First-principles data

According to PBEsol+SOC, MnAuCaSi₂ in I-4m2, No. 119 has a near-Fermi-level density of states (DOS, window half-width ≈ 0.2 eV) of 0.527 states/eV per atom, a largest local spin magnetic moment μ_spin of 3.275 μ_B and a maximum absolute site-resolved orbital moment m_orb of 0.017 μ_B. At the HISS level, HgNa₂SiSe₄ in I-42m, No. 121 shows a calculated energy band gap of 2.01 eV. According to DFT-PBEsol, ordered Mg₀.₈Cd₀.₂O in I4/m, No. 87 has a bulk modulus B of 155 GPa. According to rVV10, AuYSTe in R-3m, No. 166 has a bulk modulus B of 45 GPa. According to DFT (LDA), SnCd₄Te₅ in Immm, No. 71 has an atomic volume of 27.2 A^3/atom. According to GFN1-xTB (tight binding), Sn₂Ge₅Pb in R3m, No. 160 (remark: without LO-TO splitting) has a highest optical phonon frequency at Γ of 228 cm⁻¹. According to DFT (LDA), GaCr₄ in I4/m, No. 87 has a near-Fermi-level density of states (DOS, window half-width ≈ 0.2 eV) of 0.714 states/eV per atom. At the DFT (r2SCAN) level, Rh₃RuMo₂Si₂ in I4mm, No. 107 (-2.4% uniaxial strain along [110]) shows an average transverse strain of 0.561 %. At the SevenNet-l3i5 (machine-learned potential) level, HfCa₂Se₄ in I4/mmm, No. 139 (remark: without LO-TO splitting) shows a highest optical phonon frequency at Γ of 237 cm⁻¹. At the PET-OMat-S (machine-learned potential) level, Al₄Rh₂Pt in Cmmm, No. 65 shows a polycrystalline shear modulus in the Voigt-Reuss-Hill approximation of 74.03 GPa, an E_Hill of 192.0 GPa, a Poisson's ratio (Voigt–Reuss–Hill average) of 0.297, a longitudinal sound velocity vl (polycrystalline) of 5.684 km/s, a transverse sound velocity vt of the polycrystalline aggregate of 3.055 km/s and a θD from the mean sound velocity of 409.8 K. At the rMS-RPBEl level, Ni₂PdCo in R3m, No. 160 (+1.2% biaxial strain in the (0001) plane) shows a magnetic moment of 0.91 μ_B/atom. According to SevenNet-l3i5 (machine-learned potential), Be₃CdSe₃Te in R3m, No. 160 has an atomic volume of 22.0 A^3/atom. At the MACE-MPA-0 (machine-learned potential) level, SnCoMn₂ in F-43m, No. 216 (-1.2% uniaxial strain along [111]) shows an atomic volume of 13.7 A^3/atom. According to DFT-PBEsol, SnMgSe₂ in P-3m1, No. 164 has an enthalpy of formation of -0.78 eV/atom. According to DFT (LDA), Al₂Pt₃Ca in P6/mmm, No. 191 has a near-Fermi-level density of states (DOS, window half-width ≈ 0.4 eV) of 0.297 states/eV per atom. At the SOGGA level, Pb₂NiRhCa in I-4m2, No. 119 shows an enthalpy of formation of -0.09 eV/atom. At the DFT-PBEsol level, ordered In₀.₂₅Al₀.₇₅Sb₀.₅P₀.₅ in P3m1, No. 156 (remark: doubtful: the gap is so narrow that the bands may be crossed or inverted) shows a calculated energy band gap of 0.14 eV. At the PET-MAD-S 1.6 (machine-learned potential) level, HgCaBr₂ in R-3m, No. 166 shows a polycrystalline shear modulus in the Voigt-Reuss-Hill approximation of 3.72 GPa, an E_Hill of 9.37 GPa, a C11 of 24.70 GPa, a C12 of 5.05 GPa, a C13 of 1.97 GPa and a C33 of 5.78 GPa. At the DFT-PBEsol level, ZrNa₂Rb₂S₃Se in P1, No. 1 (remark: without LO-TO splitting) shows a highest optical phonon frequency at Γ of 385 cm⁻¹. According to r2SCAN+rVV10, CoI₃ in R-3, No. 148 has a unit cell dimension a of 6.643 Å, a cell length c of 19.46 Å, a D_calc of 5.888 g/cm³, a ⟨dNN⟩ of 2.591 Å, a minimum first-shell coordination distance d_min of I of 2.591 Å and a longest I bond length in the first coordination shell of 2.595 Å. Experimentally, FeV (Pm-3m) has a net moment of 0.41 μB/atom (roughly). At the PBEsol+SOC level, B2 FeV shows a magnetic moment of 0.37 μ_B/atom. At the DFT-PBEsol level, Au₂Sr₄N in I4/mmm, No. 139 shows a bulk modulus B of 40 GPa. As measured, BN (hexagonal (h-BN), P63/mmc) has a smallest direct gap of 6.4 eV (film, 300 K, photocurrent spectroscopy). According to DD-PBE0, boron nitride in Fmm2, No. 42 (+3.6% shear strain between [001] and [010]) has a calculated minimum direct band gap of 6.762 eV. At the DFT (r2SCAN) level, CoAlO3 in R-3 shows a D_calc of 5.220 g/cm³, a ⟨dNN⟩ of 1.859 Å, a unit cell dimension a of 4.778 Å, a cell length c of 12.93 Å and an average distance from the Co site to its 6 nearest neighbors of 1.912 Å. According to r2SCAN+D3(BJ), ThOHBr in R-3m, No. 166 has a harmonic mean of the directional hole effective masses of 0.815 m0. According to PET-MAD-S 1.6 (machine-learned potential), HgBeSi₂P₄ in I-4, No. 82 has a polycrystalline shear modulus in the Voigt-Reuss-Hill approximation of 52.22 GPa, an E_Hill of 131.0 GPa, a C11 of 136.6 GPa, a C12 of 64.37 GPa, a C13 of 65.06 GPa and a C33 of 136.8 GPa. According to DFT-PBEsol, InK₅O₂S in P4/mmm, No. 123 (remark: without LO-TO splitting) has a highest optical phonon frequency at Γ of 412 cm⁻¹. According to DFT-PBEsol, sodium tribromide in P-1, No. 2 (remark: doubtful: it relaxed to a cell whose proportions differ from the given one's by over 8%; without LO-TO splitting) has a highest optical phonon frequency at Γ of 192 cm⁻¹. At the DFT-PBEsol level, SrMnRuAs2 in F222 (remark: not the ground state) shows a calculated energy band gap of 0.00 eV. At the DFT-PBEsol level, MgAs₂ in I4₁22, No. 98 (remark: without LO-TO splitting) shows a highest optical phonon frequency at Γ of 295 cm⁻¹. At the DFT (r2SCAN) level, PtNi in P4/mmm, No. 123 (on the lattice of RuPt) (remark: doubtful) shows a minimum optical phonon frequency ω_min at the Γ point (imaginary modes negative) of 110.2 cm⁻¹. According to r2SCAN+D3(BJ)-ATM, delafossite copper(I) gallium oxide in R-3m, No. 166 has a minimum optical phonon frequency ω_min at the Γ point (imaginary modes negative) of 132.3 cm⁻¹, an average high-frequency dielectric constant of 5.487, a zero-frequency electronic refractive index (directional average) of 2.342 and a Δn (ne − no) of -0.313.